Calculated properties

| formula | symmetry | case | theory | remark | result | lab value |
|---|---|---|---|---|---|---|
| monoclinic WZnO4 | - | - | r2SCAN meta-GGA | - | mass-specific heat capacity at 300 K 0.362 J/g·K | - |
| L21 InZrCu2 | - | - | r2SCAN meta-GGA | - | 1D u_rms(Cu) at 298 K 0.100 Å; 1D u_rms(Zr) at 298 K 0.075 Å; 1D u_rms(In) at 298 K 0.077 Å | - |
| Ag3YTe3 | R-3 | conduction electrons | HSE06 + SOC | - | thermopower at 900 K for a doping level of 1e+18 cm⁻³ -721 μV K⁻¹; thermopower at 900 K for a doping level of 1e+19 cm⁻³ -524 μV K⁻¹; thermopower at 900 K for a doping level of 1e+20 cm⁻³ -329 μV K⁻¹; thermopower at 900 K for a doping level of 1e+21 cm⁻³ -147 μV K⁻¹ | - |
| C12H16AgBF4N4O2 | P-4 | - | r²SCAN+rVV10 | - | vibrational Helmholtz free energy at 50 K 196 meV per atom; vibrational Helmholtz free energy at 100 K 194 meV per atom; vibrational Helmholtz free energy at 200 K 186 meV per atom; vibrational Helmholtz free energy at 298 K 173 meV per atom; vibrational Helmholtz free energy at 600 K 114 meV per atom; vibrational Helmholtz free energy at 1000 K -3 meV per atom | - |
| SrC2-II | - | conduction electrons | HSE06 + SOC | - | thermopower at 900 K for a doping level of 1e+18 cm⁻³ -567 μV K⁻¹; thermopower at 900 K for a doping level of 1e+19 cm⁻³ -370 μV K⁻¹; thermopower at 900 K for a doping level of 1e+20 cm⁻³ -183 μV K⁻¹ | - |
| ε-FeSi | - | - | r2SCAN meta-GGA | - | zero-point volume expansion 0.64 % of volume; equilibrium volume at 300 K 11.09 Å³/atom; density at 300 K 6.28 g/cm3; bulk modulus without zero-point or thermal effects 192 GPa; bulk modulus at 0 K 187 GPa; bulk modulus at 300 K 184 GPa | density = 6.1 g/cm³, bulk modulus = 178 GPa (X-ray diffraction in a diamond anvil cell) |
| MgNa2SiO4 | Pc | - | r2SCAN meta-GGA | - | elastic constant C11 126 GPa; elastic constant C12 35.6 GPa; elastic constant C13 62.6 GPa; elastic constant C22 126 GPa; elastic constant C23 76.5 GPa; elastic constant C33 127 GPa | - |
| SnSi2O6 | C2/c | at T = 300 K | r2SCAN meta-GGA | - | median mean free path of heat carriers 74 nm; median phonon group velocity (heat-carrying modes) 3.5 km/s; median relaxation time of heat-carrying phonons 19 ps | - |
| CuC2N3 | Cmcm | - | r²SCAN and r²SCAN+rVV10 | - | total (electronic + ionic) dielectric constant 5.6 | - |
| PdSe2O5 | C2/c | - | r²SCAN and r²SCAN+rVV10 | - | total (electronic + ionic) dielectric constant 7.0 | - |
| palladseite (Pd17Se15) | - | at T = 600 K | r2SCAN meta-GGA | metallic, and in good metals electrons carry most of the heat; the lattice part leaves out scattering by electrons, so may be too high | lattice component of thermal conductivity (κl) 0.86 W/(m·K); κ_lat without phonon-isotope scattering 0.87 W/(m·K); lattice thermal conductivity κL for 100 nm grains 0.74 W/(m·K); thermal diffusivity α (lattice only) 0.40 mm²/s; volumetric heat capacity at constant volume 2.14 MJ/(m³ K); anharmonic phonon linewidth as a percentage of phonon frequency (weighted by heat capacity) 5.1 | - |
| GaCaF5 | C2/c | at T = 300 K | r2SCAN meta-GGA | - | κL along a 3.0 W/(m·K); b-axis lattice thermal conductivity 2.0 W/(m·K); LTC along the c-axis 2.8 W/(m·K) | - |
| Sr3Ga3Ge2TaO14 | P321 | - | r2SCAN meta-GGA | - | powder d_eff 0.73 pm/V; maximum second-order NLO coefficient d for co-polarized fundamental and SH waves 1.05 pm/V; Miller's rule coefficient Δ 0.054 pm/V | - |
| USr2Cs3Se6 | C2/m | at T = 600 K | r²SCAN+rVV10 | - | third-order anharmonic force in classically sampled thermal configurations as a percent of the harmonic force 29; Γ_4ph as a percentage of Γ_total for heat-carrying phonons 18; off-diagonal contribution to lattice thermal conductivity in percent 20 | - |
| B1 ZnO | - | - | r2SCAN meta-GGA | - | 1D u_rms(Zn) at 0 K 0.041 Å; 1D u_rms(O) at 0 K 0.057 Å | - |
| AlAgSiSe4 | I-4 | - | r²SCAN and r²SCAN+rVV10 | - | maximum Pockels coefficient r_max 3.22 pm/V; largest product of the cubed refractive index and the Pockels coefficient 51.4 pm/V; maximum electro-optic figure of merit n³r/ε (ε along the field) 6.02 pm/V | - |